First-principles data

Compound  Symmetry  Case  experiment  Method  Remark  Result
CdZn5S4Se2  P3m1  -  -  Stillinger-Weber (force field)  without LO-TO splitting  highest zone-center phonon 455 cm-1
HfPbSi2O8  #119  -  -  HSE06  -  volume 11 Å³/atom
K2H2Te  #15  -  -  SCAN+rVV10  -  formation energy -0.7 eV/atom
Ge2As2O  #36  -  -  optB86b-vdW  -  volume 21 Å³/atom
CdHgZnS3  #25  -  -  PBEsol  -  lowest optical phonon at the zone centre (negative if imaginary) 26.13 cm⁻¹
NaAuO2  C2/m  -  -  PBEsol on HSE06 bands + SOC  -  electron mobility at 300 K (mean over directions) 34.27 cm²/(V s)
Fe2CoGe  P4/mmm  -  -  HSE06  -  computed band gap 0.0 eV
SrHfV2O8  #12  -0.75% [001] uniaxial strain  -  r2SCAN  without LO-TO splitting  highest zone-center phonon 974 cm-1
Zr2V2CN3  Pm  -  -  PET-MAD-S 1.6 (machine-learned potential)  -  lowest optical phonon at the zone centre (negative if imaginary) 128.7 cm⁻¹
alpha-CuInSe2  -  -  volume 24.30 Å³/atom (293 K, diffraction)  PBEsol  -  volume 24 Å³/atom
ordered WS0.75Se1.25  #156  (0001)-plane biaxial strain: +2.4%  -  TASK  doubtful: the gap is so narrow that the bands may be crossed or inverted  computed band gap 0.1 eV
K3NaN4F2  Cm  -  -  HSE06  -  density of states within about 0.2 eV of the Fermi level 0.360 states/eV per atom
C15 LaMg2  Fd-3m  -  volume 28.49 Å³/atom (295 K, diffraction)  HSE06  -  volume 28 Å³/atom
TiTa5C3  #146  -  -  r2SCAN  -  resistivity at 300 K 27 μΩ cm
Li2H6SO3  #38  -  -  RPA@r²SCAN  doubtful: the cell and its end members may not have kept one structure  energy of mixing from LiH3O2 and LiH3S2 in the C2/m structure 24.48 meV/atom
Ag3CuPd2Sn2  #38  -  -  r2SCAN  -  density 10.22 g/cm³; mean distance to the nearest neighbour 2.820 Å; lattice constant a 4.638 Å; lattice constant b 5.933 Å; lattice constant c 9.887 Å; mean distance from the Pd site to its 12 nearest neighbours 2.887 Å
In3Al3P2Sb4  #156  -  -  r2SCAN  -  density 4.638 g/cm³; mean distance to the nearest neighbour 2.591 Å; lattice constant a 4.335 Å; lattice constant c 21.43 Å; mean distance from the In site to its 4 nearest neighbours 2.687 Å
Sr3Se2Te  #164  -  -  PBEsol  -  volume 32 Å³/atom
ZnCN2  #122  2 GPa  -  LDA  -  computed smallest direct gap 3.811 eV
Ti2SnN  P63/mmc  -  -  HSE06  -  formation energy -1.1 eV/atom
Ba2TlVO6  #225  -  -  HSE06  -  formation energy -2.2 eV/atom
W2SnS3Se3  #8  -  -  r²SCAN+D3(BJ)  -  lattice constant a 17.96 Å; lattice constant b 3.349 Å; lattice constant c 6.625 Å; density 7.202 g/cm³; mean distance to the nearest neighbour 2.492 Å; β of the conventional cell 108.5 °
In2AlGaP2Sb2  #6  -  -  PBEsol  -  formation energy -0.2 eV/atom
BaCa2I6  #162  -  -  HSE06  -  computed band gap 4.9 eV
SrMg3Cd2  #191  -  -  TPSS  doubtful: it includes the strain energy of another functional's geometry  formation energy -0.2 eV/atom
CsRbPdH4  #47  -  -  HSE06  -  computed band gap 2.9 eV
BaAuZnIn  R3m  -  -  optB88-vdW  -  formation energy -0.5 eV/atom
Ba2IrO4  I4/mmm  -  -  HSE06  without LO-TO splitting  highest zone-center phonon 585 cm-1
KNa2AuO2  #58  -  -  r²SCAN50+SOC  -  computed smallest direct gap 6.337 eV
CuAl6Ge2  #189  -  -  PET-OMAD-S (machine-learned potential)  -  bulk modulus 78 GPa
In4NAs2Bi  #160  -  -  MS-PBEl  -  density of states within about 0.2 eV of the Fermi level 0.158 states/eV per atom
WTiSi2  P21/m  -  -  r2SCAN  -  volume 14 Å³/atom